With HSEsol, we obtain for BaCdSbF [P4/nmm] a static dielectric constant ε0 of 18.

Calculations on orthorhombic perovskite SmScO₃ with PBE0 yield a static dielectric constant ε0 of 23. In the lab, it shows a static permittivity of 24 (capacitance at room temperature).

With r²SCAN+U, with HSE06's ε∞, we obtain for Li4V7O12 [P21] a static dielectric constant ε0 of 20.

With HSE06 hybrid DFT, we obtain for rhombohedral In₆WO₁₂ [#148] a static dielectric constant ε0 of 41.

With HSEsol, we obtain for chalcopyrite MgGeAs₂ a static dielectric constant ε0 of 12.

Calculations on Cu2ZnSiSe2S2 [Pmn21] with r2SCAN meta-GGA yield a static dielectric constant ε0 of 10.

Calculations on rhombohedral Bi₂MgMnO₆ [#146] with r²SCAN+U, with HSE06's ε∞ yield a static dielectric constant ε0 of 40.

Calculations on rhombohedral Mg₃MoO₆ [#148] with r²SCAN+rVV10 yield a static dielectric constant ε0 of 25.

With HSE06 hybrid DFT, we obtain for CaZnO2 [Pmc21] a static dielectric constant ε0 of 8.

Calculations on wurtz-stannite Cu₂HgSiS₄ with r²SCANh yield a static dielectric constant ε0 of 11.

Calculations on Ba2Mn(OH)6 [P21/c] with r²SCAN+U, with HSE06's ε∞ yield a static dielectric constant ε0 of 14.

With r²SCANh, we obtain for rhombohedral Ba₄SrO₅ [#166] a static dielectric constant ε0 of 39.